Computed values

At the r2SCAN meta-GGA level, the (11-20) surface plane of strontium cadmium tin hydride (SrCdSnH2) [P3m1] (11.9 Å film) shows an EA of 3.76 eV.

According to DFT (PBE), rock salt AgCl(001) (11.2 Å film) has an EA of 4.49 eV. When AgCl (Fm-3m) is measured, the electron affinity is 3 eV.

At the DFT (PBE) level, an isolated sheet of Sb2S3 shows an EA of 4.27 eV.

According to LDA+SOC, an isolated sheet of ordered GaTe0.5S0.5 [R3m] (1 layer) (remark: doubtful) has an EA of 4.80 eV.

At the DFT (PBEsol) level, Y2CH2(11-20) [P-3m1] (7.3 Å film) shows an EA of 2.37 eV.

According to PBEsol+D3(BJ), the (10-10) surface of wurtzite CdSe [P63mc] (7.4 Å film) has an EA of 4.37 eV. Experimentally, CdSe (hexagonal, P63mc) has an electron affinity of 4.95 eV.

At the r2SCAN meta-GGA level, an isolated sheet of GeS2 [P42/nmc] (2 layers) shows an EA of 4.21 eV.

According to PBE+D3, ordered In0.5Ga0.5As(11-20) [P3m1] (8.4 Å film) has an EA of 3.99 eV.

According to r²SCAN+rVV10, an isolated sheet of GeSb2SeTe3 [Cm] (2 layers) (remark: doubtful) has an EA of 4.47 eV.

At the DFT (PBE) level, the (010) surface plane of tantalum oxide (Ta2O5) [Cmmm] (19.5 Å film) shows an EA of 4.45 eV. Experimentally, Ta2O5 (phase not stated) has an electron affinity of 3.3 eV.

According to DFT (PBEsol), ordered InP0.2As0.8(100) [I-4] (4.8 Å film) has an EA of 4.34 eV.

At the r²SCAN+rVV10 level, an isolated sheet of lead tin oxide (Pb5SnO6) [Pm] (2 layers) (remark: doubtful) shows an EA of 1.96 eV.

According to DFT (PBE), the (001) surface plane of lutetium niobium oxide (LuNbO4) [P21] (5.3 Å film) has an EA of 1.52 eV.

At the r²SCAN+D3(BJ) level, InGa2PAs2(100) [I-4m2] (8.1 Å film) shows an EA of 4.00 eV.

According to DFT (PBE), the (11-20) surface of Be2BiI [P3m1] (6.2 Å film) (remark: doubtful: the cells may differ in a second way, such as a distortion that only some of them made, so their differences needn't come from the stated change) has an EA of 3.91 eV.

At the optB88-vdW level, an isolated sheet of indium selenide (InSe) [R3m] (3 layers) shows an EA of 5.16 eV. When InSe (layered, R3m) is measured, the electron affinity is 4.45 eV (few layers).